* cubic strontium zirconium oxide: DFT (PBEsol) lattice constant a 4.134 Å, density 5.333 g/cm³, mean distance to the nearest neighbour 2.238 Å, shortest distance from Sr to its first shell of neighbours 2.923 Å, longest distance from Sr to its first shell of neighbours 2.923 Å; vs measured: a = 4.154 Å (cubic perovskite, high-temperature phase, stable above 1360 K), density 5.48 g/cm³ (cubic, theoretical (X-ray) density)
* Sr2ZrTiO6 (space group Fm-3m): DFT (PBEsol) lattice constant a 8.009 Å, density 5.305 g/cm³, mean distance to the nearest neighbour 2.133 Å
* CuNiO2 (space group P-4m2): DFT (PBEsol) lattice constant a 2.832 Å, lattice constant c 10.11 Å, density 6.320 g/cm³, mean distance to the nearest neighbour 1.890 Å
* α-germanium(IV) nitride, -0.5% biaxial strain in the (0001) plane: DFT-LDA lattice constant a 8.124 Å, lattice constant c 5.924 Å, density 5.374 g/cm³, mean distance to the nearest neighbour 1.818 Å, shortest distance from N to its first shell of neighbours 1.811 Å, longest distance from N to its first shell of neighbours 1.835 Å; vs measured: unstrained Ge3N4 (P31c): a = 8.202, c = 5.941 Å (powder); unstrained Ge3N4 (α, P31c): density 5.25 g/cm³
* orthorhombic SrNi2O4 (space group Pnma, no. 62): PBE+U lattice constant a 9.346 Å, lattice constant b 3.082 Å, lattice constant c 10.79 Å
* orthorhombic W2Ta3 (space group Fmmm, no. 69), -3% uniaxial strain along [100]: DFT (r2SCAN) lattice constant a 3.128 Å, lattice constant b 4.675 Å, lattice constant c 23.15 Å, density 17.86 g/cm³, mean distance to the nearest neighbour 2.741 Å, shortest distance from W to its first shell of neighbours 2.679 Å
* monoclinic ordered ZnSe0.75Te0.25 (space group Cm, no. 8): DFT (PBE) lattice constant a 13.71 Å, lattice constant b 4.142 Å, lattice constant c 7.163 Å, density 5.192 g/cm³, mean distance to the nearest neighbour 2.503 Å, β of the conventional cell 100.1 °
* 1T-platinum(IV) selenide, +2% biaxial strain in the (0001) plane: PBE+D3(BJ) lattice constant a 3.847 Å, lattice constant c 4.693 Å, density 9.746 g/cm³, mean distance to the nearest neighbour 2.543 Å, shortest distance from Pt to its first shell of neighbours 2.543 Å, longest distance from Pt to its first shell of neighbours 2.543 Å; vs measured: unstrained PtSe2 (1T, P-3m1): a = 3.728, c = 5.081 Å; unstrained PtSe2 (P-3m1): density 9.53 g/cm³
* TaIrCo2 (space group P4/mmm), at 15 GPa: DFT (PBEsol) lattice constant a 3.670 Å, lattice constant c 3.602 Å, density 16.81 g/cm³, mean distance to the nearest neighbour 2.571 Å, shortest distance from Co to its first shell of neighbours 2.571 Å, longest distance from Co to its first shell of neighbours 2.595 Å
* BaMo6S8 (space group R-3): DFT (PBEsol) lattice constant a 9.156 Å, lattice constant c 11.73 Å, density 5.672 g/cm³, mean distance to the nearest neighbour 2.432 Å, shortest distance from S to its first shell of neighbours 2.366 Å, longest distance from S to its first shell of neighbours 2.560 Å; vs measured: a = 9.31, c = 11.7 Å (rhombohedral, hexagonal axes)
* Tb8MnTl3 (space group P63mc): DFT (PBE) lattice constant a 10.45 Å, lattice constant c 7.107 Å
* orthorhombic Ba2ZrTiO6 (space group Amm2, no. 38), +1.5% biaxial strain in the (001) plane: DFT (PBEsol) lattice constant a 8.184 Å, lattice constant b 5.920 Å, lattice constant c 5.812 Å, density 6.013 g/cm³, mean distance to the nearest neighbour 2.122 Å, shortest distance from Ba to its first shell of neighbours 2.785 Å
* LiZnPS4 (space group I-4): DFT (PBEsol) lattice constant a 5.743 Å, lattice constant c 8.876 Å, density 2.627 g/cm³, mean distance to the nearest neighbour 2.148 Å; vs measured: a = 5.738, c = 8.914 Å (diffraction)
* hexagonal Pt6Ge2Si (space group P-6, no. 174): DFT (PBEsol) lattice constant a 6.660 Å, lattice constant c 3.506 Å, density 16.57 g/cm³, mean distance to the nearest neighbour 2.462 Å
* monoclinic ZrPdNi2Si4 (space group Pm, no. 6), +1.5% biaxial strain in the (001) plane: DFT (PBEsol) lattice constant a 5.521 Å, lattice constant b 3.674 Å, lattice constant c 11.17 Å, density 6.307 g/cm³, mean distance to the nearest neighbour 2.371 Å, shortest distance from Zr to its first shell of neighbours 2.692 Å
* monoclinic La2YLuO6 (space group Pm, no. 6), -1.5% uniaxial strain along [100]: DFT (PBE) lattice constant a 5.848 Å, lattice constant b 3.781 Å, lattice constant c 6.686 Å, density 7.164 g/cm³, mean distance to the nearest neighbour 2.267 Å, shortest distance from Lu to its first shell of neighbours 2.190 Å
* tetragonal Fe4NiB2As (space group I4/mcm, no. 140): DFT (PBE) lattice constant a 5.492 Å, lattice constant c 10.61 Å
* cubic titanium monocarbide: DFT (PBEsol) lattice constant a 4.298 Å, density 5.010 g/cm³, mean distance to the nearest neighbour 2.149 Å; vs measured: a = 4.327 Å (fcc, X-ray diffraction), density 4.93 g/cm³ (face-centred cubic, 298 K)
* monoclinic Ta2NbN3 (space group Cm, no. 8), +2% biaxial strain in the (001) plane: DFT (PBEsol) lattice constant a 7.810 Å, lattice constant b 2.987 Å, lattice constant c 5.772 Å, density 12.54 g/cm³, mean distance to the nearest neighbour 2.197 Å, shortest distance from Ta to its first shell of neighbours 2.188 Å
* monoclinic Cd4ZnHgTe6 (space group Pm, no. 6), +1.5% uniaxial strain along [010]: DFT (r2SCAN) lattice constant a 7.895 Å, lattice constant b 4.650 Å, lattice constant c 11.21 Å, density 5.979 g/cm³, mean distance to the nearest neighbour 2.779 Å, shortest distance from Te to its first shell of neighbours 2.659 Å
* monoclinic HfTi2TaSi8 (space group Pm, no. 6): DFT (r2SCAN) lattice constant a 7.135 Å, lattice constant b 3.596 Å, lattice constant c 7.175 Å, density 6.330 g/cm³, mean distance to the nearest neighbour 2.510 Å, β of the conventional cell 104.4 °
* β-cobalt metal: DFT-LDA lattice constant a 3.437 Å, density 9.644 g/cm³, mean distance to the nearest neighbour 2.430 Å; vs measured: a = 3.552 Å (α, fcc, phase stable above 400 C), density 8.8 g/cm³ (fcc, 298 K)
* Na3BS3 (space group C2/c): DFT (PBEsol) lattice constant a 11.71 Å, lattice constant b 6.598 Å, lattice constant c 8.300 Å, density 2.058 g/cm³, mean distance to the nearest neighbour 2.243 Å, β of the conventional cell 117.7 °; vs measured: a = 11.853, b = 6.664, c = 8.406 Å (on the paper's own axes)
* trigonal elemental selenium, -1% uniaxial strain along [0001]: PBE+D3(BJ) lattice constant a 4.065 Å, lattice constant c 5.082 Å, density 5.409 g/cm³, mean distance to the nearest neighbour 2.440 Å, shortest distance from Se to its first shell of neighbours 2.440 Å, longest distance from Se to its first shell of neighbours 2.440 Å; vs measured: unstrained Se (P3121): a = 4.366, c = 4.954 Å (powder, X-ray diffraction reference card); unstrained Se (trigonal, P3121): density 4.819 g/cm³ (298 K)